Zr2SnO2 (I4/mmm) by r²SCAN => magnetic moment 0.0 μB/atom
Fe6CuAlC (F-43m), (311) surface by r²SCAN => surface energy 2.2 J/m2
ScAlO$_3$ (P6$_3$/mmc) by HSE => volume 10 Å³/atom [experiment: ScAlO3 (Pnma): volume 9.30 Å³/atom (283 K, diffraction)]
Mg$_3$Al$_2$N$_4$ (C2/c) by HSE => magnetic moment 0.0 μB/atom
Sr3B2N4 (Pm-3m) by r²SCAN => bulk modulus 77 GPa
NdGeSbO$_6$ (P312) by r²SCAN => shear modulus 74 GPa, Young's modulus 193 GPa
Nb3SeS3 (P63/m) by r²SCAN+rVV10, quasi-harmonic to first order => mean linear thermal expansion at 300 K by r2SCAN 8.2 10⁻⁶/K, mean linear thermal expansion from 300 to 1000 K by r2SCAN 9.0 10⁻⁶/K, mean Grüneisen parameter at 300 K by r2SCAN 1.11, thermal pressure coefficient at 300 K by r2SCAN 2.04 MPa/K
CuAlMo2O8 (P-1), (012) surface by r²SCAN (remark: perhaps lowered by a distortion) => surface energy 0.3 J/m2
(0001)-oriented Rh$_5$Ge$_3$ surface (P$\bar{3}$m1) by r²SCAN => adsorption energy of whole CH4 in r2SCAN -0.39 eV
cubic perovskite BaZrO$_3$ by HSE => calculated least direct gap 4.99 eV, calculated band gap with spin-orbit coupling 4.69 eV, density 6.23 g/cm³, energy above competing phases -48 meV/atom [experiment: smallest direct gap 5.3 eV (cubic perovskite, Gamma-Gamma), band gap 5.33 eV (cubic perovskite), density 6.232 g/cm³ (perovskite type, X-ray cell volume)]
Gd15TiSi8O40 (P1) by r²SCAN => bulk modulus 134 GPa
Na$_2$MgI$_2$Br$_2$ (Cmmm) by r²SCAN+rVV10 => magnetic moment 0.0 μB/atom
ScAlF6 (R-3) by r²SCAN => formation energy -4.1 eV/atom
AcZrO2N (Pnma) by r²SCAN => electronic permittivity by r2SCAN 6.15
(01$\bar{1}$8)-oriented ordered Zr$_{1.5}$Ti$_{0.5}$CN surface (R$\bar{3}$m), slab: large by BEEF-vdW, on RPBE's structures => adsorption energy of H by BEEF-vdW -0.04 eV, adsorption energy of N by BEEF-vdW -0.45 eV, adsorption energy of H less that of N by BEEF-vdW 0.40 eV
(10$\bar{1}$1)-oriented Dy$_{15}$AsO$_{24}$ surface (R3) by r²SCAN => surface energy 1.2 J/m2
Zr$_5$Cd$_4$SnB$_8$ (R3m) by GGA-PBEsol => density 7.36 g/cm³, energy above competing phases 35 meV/atom, states at Fermi level 0.21 per eV per atom
Hg$_2$HfBr$_6$ (P$\bar{1}$) by r²SCAN+rVV10 => bulk modulus 18 GPa
KNi$_5$InN$_2$ (P4/mmm) by r²SCAN => formation energy -0.1 eV/atom
(110)-oriented L21 Ni$_2$ZrSn surface, no spin by r²SCAN => work function 4.0 eV
CrTaO$_4$ (I4$_1$md), elements: metals by r²SCAN+U => energy of the cheapest swap of two unlike atoms 0.20 eV
Pd3Pt3Sn2 (P63/mmc) by r²SCAN => magnetic moment 0.0 μB/atom
Ba$_7$CoV$_6$O$_{21}$Cl$_4$ (Cmcm) by r²SCAN+U => bulk modulus 64 GPa
Ba$_5$V$_3$O$_{13}$ (P$\bar{3}$) by r²SCAN+U => volume 18 Å³/atom